DFT results

[GGA-PBEsol] TaNb₂MoCo₈ (No. 156): net spin moment = 0.2 μB/atom
[r²SCAN] Li4BiFe3O8 (R-3m): net spin moment = 0.3 μB/atom
[DFT-LDA] manganese germanium nitride (No. 156), +2% biaxial strain in the (0001) plane, other dimensions held (remark: not the ground state): net spin moment = 0.6 μB/atom
[DFT-LDA] perovskite CdVO₃ (No. 62): net spin moment = 0.0 μB/atom
[r²SCAN] GaFeO₃ (No. 161), on the lattice of InFeO3: net spin moment = 1.0 μB/atom; vs experimental value: unstrained GaFeO3 (orthorhombic Pc2_1n, Pna21): saturation moment per atom 0.09 μB (ceramic, 5 K, vibrating sample magnetometry)
[GGA-PBEsol] Zr₃Mo₂CrN₆ (No. 156) (remark: not the ground state): net spin moment = 0.2 μB/atom
[r²SCAN] K2MnF4 (I4/mmm), +1.5% uniaxial strain along [110], other dimensions held: net spin moment = 0.0 μB/atom
[DFT-LDA] MnPTe₃, 2D slab, +3% biaxial strain in its plane: net spin moment = 0.3 μB/atom
[GGA-PBEsol] KRbMn₂O₃ (No. 166) (remark: not the ground state): net spin moment = 1.1 μB/atom
[DFT-LDA] CdCl2-type CoCl2 (R-3m), -1.5% biaxial strain in the (0001) plane: net spin moment = 1.0 μB/atom
[GGA-PBE] MnFeBr4, sheet, +4% uniaxial strain in its plane, at right angles to a shortest lattice vector, other dimensions held: net spin moment = 1.5 μB/atom
[PBE+D3(BJ)] ordered VS₀.₅Se₁.₅ (No. 156): net spin moment = 0.3 μB/atom
[DFT-LDA] copper cobalt tin selenide (No. 42), -1.5% uniaxial strain along [001]: net spin moment = 0.0 μB/atom
[DFT-LDA] FePtNi₆ (No. 25), +1.5% biaxial strain in the (001) plane: net spin moment = 0.9 μB/atom
[r²SCAN] MnNiTi₂O₆ (No. 146) (remark: not the ground state): net spin moment = 0.7 μB/atom
[r²SCAN] HfMn₃Fe₃SiGe₅ (No. 3): net spin moment = 1.0 μB/atom